r2SCAN predicts that a neutral H interstitial (H_i) in Al4GaAs5 in Cm, #8 (30-atom cell, μi = μi(pure element)) (remark: doubtful: it includes the strain energy of another functional's geometry) has a ΔEf of 1.82 eV.
PBE predicts that the (110) surface plane of ZnMg3O4 in P4/mmm, #123 (8.5 Å slab) (remark: doubtful: it includes the strain energy of another functional's geometry) has a surface energy γ of 0.77 J/m2.
PBE0@PBE predicts that the (110) surface plane of Ge2N2O in Cmc2_1, #36 (14.8 Å slab) has a calculated band gap Eg of 4.33 eV.
PBEsol gives Al3GaAs2Sb2 in Pm, #6 an average distance d_avg from Sb to the 4 nearest atoms of 2.619 Å.
Experimentally, ZrGeO4 (I41/a) has a volume of 10.41 Å³/atom (diffraction). PBEsol predicts that ZrGeO4 in I41/a has a volume of 10.4 A^3/atom.
PBEsol predicts that Cd on the Sn site (Cd_Sn) in SnCu3 in P6_3/mmc, #194 (on 1 of 6 sublattice sites) has a near-Fermi-level density of states (DOS, window half-width ≈ 0.4 eV) of 0.287 states/eV per atom.
PBE predicts that Zn2MgO3 in Cm, #8 (remark: doubtful: it includes the strain energy of another functional's geometry) has a ΔHf of -1.76 eV per atom.
BLYP predicts that the (010) surface plane of Ta2O5 in Cmmm, #65 (6.5 Å slab) (remark: doubtful: it includes the strain energy of another functional's geometry) has a surface energy γ of 0.46 J/m2.
PBEsol predicts that the (110) surface of CsCl-type TlI in Pm-3m (14.9 Å film) has a surface energy γ of 0.14 J/m2.
PBEsol predicts that the (100) surface plane of InScN2 in C2/m, #12 (4.8 Å slab) has an average nearest-neighbor distance of 2.095 Å, a film thickness (nucleus to nucleus) of 3.198 Å and a shortest nearest-neighbor distance of 2.043 Å.
EAM (force field) gives the (010) surface plane of Cu5Ni in Cmmm, #65 (21.2 Å slab) a surface energy γ of 1.50 J/m2.
HSE06@PBE predicts that PdSeO4 in C2/c has a calculated largest energy gap near the Fermi level of 3.127 eV and a calculated energy separation between the highest filled and lowest empty states of 3.127 eV.